Simulation summary

r2SCAN+D4 run on PtTe5 in P2/m finished: density = 7.85 g/cm³, energy above competing phases = 41 meV/atom, states at Fermi level = 0.26 per eV per atom
r2SCAN+rVV10 run on orthorhombic RbSiN2H in Cmce finished: calculated least direct gap = 3.09 eV
r2SCAN+rVV10 run on cubic RaPb3 in Pm-3m finished: density = 10.25 g/cm³, cohesive energy = 3.10 eV/atom, states at Fermi level = 0.24 per eV per atom
r2SCAN+rVV10, averaged at 300 K run on tetragonal titania (TiO2) in I-42d finished: mean hole mass = 2.09 mₑ [experimental value: TiO2 (anatase, I41/amd): hole mass 0.8 m_e (298 K)]
PBE run on A15 triniobium aluminide(211) slab finished: surface energy = 1.98 J/m²
VASP (PBEsol) run on copper-doped ZnTe (10^17.26 cm⁻³) codoped with sulfur (10^17.5 cm⁻³) and grown at T = 1000 °C with anion share 0.2 finished: log10 of the holes per cm³ = 18.45, log10 of the compensating charge per cm³ = 14.46, log10 of the solubility per cm³ = 19.64, supersaturation = -0.825 eV
vdW-DF3-opt2 run on As4XeKrO6 in P1 finished: volume = 22.9 Å³ per atom
RPBE run on tetragonal Pd4P(110) slab in P-421c finished: adsorption energy of C by RPBE = 2.66 eV
r2SCAN+rVV10 run on orthorhombic YAu(110) slab in Cmcm finished: surface energy = 1.39 J/m²
HSE06 run on orthorhombic BaZn2O3 in Immm finished: calculated band gap = 3.16 eV
PBEsol run on C15 LaRu2 in Fd-3m finished: volume = 18.3 Å³ per atom [experimental value: volume 19.10 Å³/atom (diffraction)]
r2SCAN+rVV10 run on rhombohedral Ag2BiTaO6 in R-3 finished: net magnetic moment = 0.00 μB per atom
r2SCAN+rVV10 run on orthorhombic thorium diselenide (ThSe2) in Pnma finished: net magnetic moment = 0.00 μB per atom
Our DFT code (PBEsol) run on Si: the Si(001) surface with 1 As, 2 B and 2 H added, structure 318d39 finished: energy from the start = -0.67 eV
r2SCAN+rVV10 run on BaBeSi in P63/mmc, (0001) surface finished: surface energy = 1.03 J/m²
r2SCAN run on tetragonal La3Sc2Ge3 in P4/mmm finished: calculated band gap = 0.00 eV
r2SCAN+rVV10 run on orthorhombic YAlS3 in Pnma finished: density = 3.70 g/cm³, energy above competing phases = 31 meV/atom, cohesive energy = 5.29 eV/atom
r2SCAN run on triclinic ZnAl2Rh2O7(10-1) slab in P-1 finished: ionization potential = 6.04 eV
r2SCAN+rVV10 run on tetragonal Zr3Hg2H4(107) slab in I4/mmm finished: work function = 4.26 eV
PBE run on hexagonal ordered NbSe1.2S0.8 in P-6m2 finished: density = 5.03 g/cm³, energy above competing phases = 17 meV/atom, cohesive energy = 5.13 eV/atom, states at Fermi level = 0.98 per eV per atom
PBE surface energies in the Wulff construction run on TiRe (B2) structure at a richness in rhenium of 0.3 finished: share of {100} facets = 90.5 %
r2SCAN+rVV10 run on rhombohedral lithium bismuthate (LiBiO3) in R-3 finished: formation energy = -1.35 eV per atom
PBE run on Ba3GeO in Pm-3m, (110) surface, another cut finished: surface energy = 0.69 J/m²
r2SCAN run on tetragonal AcCo2As2 in I4/mmm finished: density = 8.86 g/cm³, energy above competing phases = 92 meV/atom, cohesive energy = 4.45 eV/atom, states at Fermi level = 0.68 per eV per atom
r2SCAN run on orthorhombic AcRh2B2(110) slab in Fddd finished: work function = 3.52 eV
r2SCAN run on TaO(AsO4) in Pnma finished: density = 5.05 g/cm³, cohesive energy = 5.79 eV/atom
vdW-DF-cx run on rhombohedral Cs2Cl in R-3m finished: exfoliation energy = 18.8 meV/Å²
VASP (PBEsol with hybrid band edges) run on aluminum-doped 4H-SiC with a doping concentration of 10^20.7 cm⁻³, annealed at 1200 °C after growth at 2200 °C, an anion share of 1 and a hydrogen pressure of 10^−1 bar (remark: hydrogen from H2 or its compound with the anion, whichever gives it the lower chemical potential) finished: log10 of the holes per cm³ = 18.47, log10 of the solubility per cm³ = 20.36, supersaturation = 0.278 eV
r2SCAN run on tetragonal Ir3Be2 in I4/mmm finished: volume = 11.8 Å³ per atom
r2SCAN run on orthorhombic HfBe in Cmcm (remark: the magnetic order is undecided) finished: largest atomic moment = 0.11 μB, magnetisation = 0.11 T, size of the spin polarisation at Fermi level = 28 %, lead of parallel spins over the best other order = 3 meV per magnetic atom
r2SCAN run on rhombohedral Sr2AgO2At in R-3m finished: electronic permittivity by r2SCAN = 4.16
r2SCAN run on hexagonal FeNiP in P-62m finished: largest atomic moment = 2.63 μB, magnetisation = 0.00 T, size of the spin polarisation at Fermi level = 0.0 %, lead of parallel spins over the best other order = -65 meV per magnetic atom